First-principles data

According to LAK, the (100) surface of stishovite (SiO2) (P42/mnm) (6.3 Å film) has a theoretical smallest direct gap of 5.478 eV. Measurements on bulk SiO2 (P42/mnm) find an optical gap of 8.75 eV (single crystal, 290 K, optical absorption threshold). According to DFT (LDA), BiSbTe3 (Cm) (remark: doubtful: the gap is so narrow that the bands may be crossed or inverted) has a theoretical smallest direct gap of 0.047 eV. According to HSE06@PBE, a sheet of GeSi3H (with Cl for the outermost H) has a theoretical smallest direct gap of 1.202 eV. According to DFT-PBEsol, the (11-20) face of GaAlAsSb (P3m1) (8.4 Å thick film) has a theoretical smallest direct gap of 1.402 eV. According to GLLB-SC, the (110) face of 3C-SiC (F-43m) (H-capped slab of thickness 9.2 Å) has a theoretical smallest direct gap of 3.474 eV. When bulk SiC (cubic, F-43m) is measured, the smallest direct gap is 6.0 eV (300 K). At the HSEsol level, the (001) face of MgO (8.5 Å thick film) shows a theoretical smallest direct gap of 4.931 eV. In experiments on bulk MgO (Fm-3m), the band gap is 8.0 eV (probably optical gap). At the HSE06@PBE level, SnGe2N4 (P21/m) shows a theoretical smallest direct gap of 2.527 eV. At the DFT-HSE06 level, the (001) surface of rutile TiO2 (P42/mnm) (5.9 Å film) shows a theoretical smallest direct gap of 4.328 eV. In the lab, bulk TiO2 (rutile, P42/mnm) shows a smallest direct gap of 3.2 eV.